Computed values

α-Ga2O3 in R-3c, neutral O interstitial, 40-atom cell, Ga-rich / DFT (LDA) (remark: doubtful: it includes the strain energy of another functional's geometry) / defect formation energy 5.92 eV
Si4Ge3Sn in Pm / DFT-PBE / calculated gap between filled and empty levels 0.000 eV
NiFe3 in Cmmm, (010) facet, 7.8 Å film / WC / calculated band gap 0.00 eV
SnSi5Ge5C in Pm / DFT-r2SCAN / density of states within about 0.4 eV of the Fermi level 0.090 states/eV per atom
CsCl-type cesium iodide in Pm-3m, (110) facet, 6.6 Å film / DFT-PBE / mean distance to the nearest neighbour 3.934 Å / distance between the film's outermost nuclei 3.280 Å / shortest distance between two atoms 3.934 Å
α-alumina in R-3c, neutral O self-interstitial (O_i), 40-atom cell, Al-rich / MACE-MPA-0+D3(BJ) (machine-learned potential) / defect formation energy 9.20 eV
InTe (indium monotelluride) in C2/m, (010) facet, 4.4 Å film / DFT-PBEsol / electron affinity 4.38 eV
MgZnO2 in R-3m, neutral O vacancy, 64-atom cell / DFT-PBEsol / mean outward shift of the defect site's first shell of neighbours -0.052 Å / largest shift of a host atom 0.202 Å
AgInSe2 (silver indium selenide) in P3m1 / MACE-MPA-0 (machine-learned potential) / shear modulus (Hill average) 8.49 GPa / Young's modulus (Hill average) 23.80 GPa / elastic constant C11 53.17 GPa / elastic constant C12 38.35 GPa / elastic constant C13 29.04 GPa / elastic constant C33 66.55 GPa
PtPdSi2 in Pmn21, (100) surface, 5.3 Å film / DFT-PBEsol / work function 4.75 eV
Si (silicon) in C2/m, (110) facet, 6.5 Å film, hydrogen-capped / DFT-PBEsol / ionization energy 5.17 eV
TaTi in Cmmm, (010) facet, 6.9 Å film / RPBE (remark: doubtful: it includes the strain energy of another functional's geometry) / surface energy 2.09 J/m2
SiC (silicon carbide) in P63/mmc, (10-10) facet, 9.9 Å film / r2SCAN+rVV10 / density of states within about 0.2 eV of the Fermi level 0.363 states/eV per atom
rock-salt lead selenide in Fm-3m / HSE06@PBE / calculated band gap 0.43 eV; vs experiment: band gap = 0.27 eV (powder, diffuse reflectance)
half-Heusler PtMgSb, (110) facet, 9.0 Å film / DFT-PBEsol / work function 4.16 eV
SiSe2 (silicon diselenide) in I-42d, (110) facet, 8.5 Å film / HSE06@PBE / ionization energy 6.83 eV
Hf2CN in Pmmn, (010) facet, 4.5 Å film / DFT-PBEsol / density of states within about 0.2 eV of the Fermi level 0.333 states/eV per atom
Ga3Al9O16N2 in P1, middle pair / MACE-MPA-0 (machine-learned potential) / interaction energy of the pair (negative for attraction) 0.817 eV
SnPtSSe3 in P3m1 / rev-vdW-DF2 / density of states within about 0.4 eV of the Fermi level 0.203 states/eV per atom
PdSe2 in Pa-3 / PW91 / density of states within about 0.4 eV of the Fermi level 0.552 states/eV per atom
LaCeTeI2 in R3m, 2D sheet, 2 layers / PBE+D3(BJ) / net moment 0.25 μB/atom
Ga4InAs3Sb2 in Cm, (010) facet, 8.4 Å film / DFT-PBEsol / electron affinity 3.99 eV
ZnHg2S2Se in P3m1 / PET-OMat-S+D3(BJ) (machine-learned potential) / lowest optical phonon at the zone centre (negative if imaginary) 22.97 cm⁻¹
TaGe2 (tantalum digermanide) in P6222, (0001) facet, 13.6 Å film / vdW-DF-cx (remark: doubtful: it includes the strain energy of another functional's geometry) / surface energy 2.14 J/m2
wurtzite indium arsenide, (11-20) facet, 4.3 Å film / DFT-PBE / calculated band gap 1.85 eV; vs experiment: InAs (wurtzite, P63mc): band gap = 0.44 eV (nanostructure, 300 K, polarized photocurrent spectroscopy)
ScAgP2S6 in P-31c, sheet, 1 layer / DFT-r2SCAN / calculated smallest direct gap 2.282 eV
Pb2Al3GaO8 in P1 / SevenNet-l3i5 (machine-learned potential) / transverse speed of sound in a polycrystal 2.492 km/s / elastic Debye temperature 334.8 K
HfPtSe2Te2 in Pm, sheet, 2 layers / optB88-vdW / density of states within about 0.2 eV of the Fermi level 0.213 states/eV per atom
Cd2ZnS3 in P3m1, Mn substituting for Zn, 1 in 4 / DFT (LDA) / net spin moment of the cell 5 μB / largest spin moment on one atom 4.561 μB
Sb4Se3Te3 in Pm, 2D sheet, 1 layer / HSE06@PBE (remark: doubtful) / ionization energy 5.65 eV
Ga3AlN3As in P3m1 / DFT-PBE / lattice constant a 3.388 Å / lattice constant c 11.39 Å
Si2CGe in R3m, (11-20) facet, 7.1 Å film / PBE+D3 (remark: doubtful: it includes the strain energy of another functional's geometry) / surface energy 1.27 J/m2